First-principles data

At the PBEsol level, In$_3$Ag$_2$RhCe (space group P-4m2) shows a net moment of 0.11 μB per atom.
At the r²SCANh level, MnMgSe$_2$ (space group P-4m2) (at 0.5 GPa) shows a net moment of 0.00 μB per atom.
At the HSE06 level, MnSb$_2$F$_{12}$ (space group P-1) shows a net moment of 0.33 μB per atom.
At the PBE+U level, NaFeP3O9 (space group P-6c2) shows a net moment of 0.00 μB per atom.
According to PBE, PbCuCoFe (space group F-43m) has a net moment of 1.00 μB per atom.
At the PBE+U level, V$_3$TiSr$_4$O$_{12}$ (space group C2/m) shows a net moment of 0.15 μB per atom.
At the PBEsol level, MnBe$_{12}$ (space group I4/mmm) (same cell size and shape as Be$_{12}$Ti) shows a net moment of 0.12 μB per atom.
According to PBE, NiVAs2 (space group Pmn21) (+1.6% uniaxial strain along [100]) has a net moment of 0.25 μB per atom.
At the r2SCAN level, Co$_6$Cu$_4$SO$_{12}$ (space group Fmm2) shows a net moment of 0.00 μB per atom.
At the LDA level, Cr$_4$MgS$_8$ (space group R3m) (+1.5% axial strain in the [11-20] direction) shows a net moment of 0.77 μB per atom.
According to LDA, Sr2RuSnO6 (space group C2/m) (+3% shear strain between [010] and [001]) has a net moment of 0.20 μB per atom.
According to MS2, PtCo (space group P4/mmm) (same cell size and shape as PdPt) has a net moment of 1.17 μB per atom. When unstrained PtCo (P4/mmm) is measured, the net moment is 1.2 μB/atom.